compound & symmetry & case & theory & calculated smallest direct gap [eV] & measured \\
\hline
Ge$_2$N$_2$O & No. 36 & -0.5% biaxial strain in the (001) plane & PBE0@PBE & 5.220 & - \\
Sc2CdS4 & Fd-3m & - & HSE06 & 2.000 & band gap = 2.3 eV (spinel) \\
SnO$_2$ (tin oxide) & No. 137 & - & HSE06 & 2.905 & SnO2 (rutile, P42/mnm): band gap = 3.8 eV (powder, UV-vis-NIR diffuse reflectance) \\
Bi2Te3 & R-3m & - & HSE06 & 0.552 & smallest direct gap = 0.18 eV \\
scheelite-type CaMoO4 & I41/a & -1% biaxial strain in the (001) plane & PBEsol & 3.374 & unstrained CaMoO4 (I41/a): band gap = 4.76 eV (single crystal, optical absorption edge) \\
BN & No. 187 & -1.6% biaxial strain in the (0001) plane & GFN1-xTB (tight binding) & 4.100 & BN (hexagonal layered, P63/mmc): smallest direct gap = 6.36 eV (film, 300 K, photocurrent excitation spectroscopy) \\
SnHfZrPb₃O₉ & Pm & +1% [100] uniaxial strain, lateral dimensions fixed & revPBE & 2.980 & - \\
NaNbN2 & R-3m & +2% uniaxial strain along [1-100] & PBE0@PBE & 2.986 & - \\
In$_5$GaTe$_6$ (indium gallium telluride) & - & 2D slab & HSE06@PBE & 2.337 & - \\
WSe2 & - & sheet & PBE & 1.546 & - \\
Cs$_2$RbI$_3$ (cesium rubidium iodide) & No. 139 & +3% uniaxial strain along [001], other dimensions held & PBE & 3.695 & - \\
Rb$_5$PI$_2$ & No. 123 & at 2 GPa & PBE0@PBE & 2.527 & - \\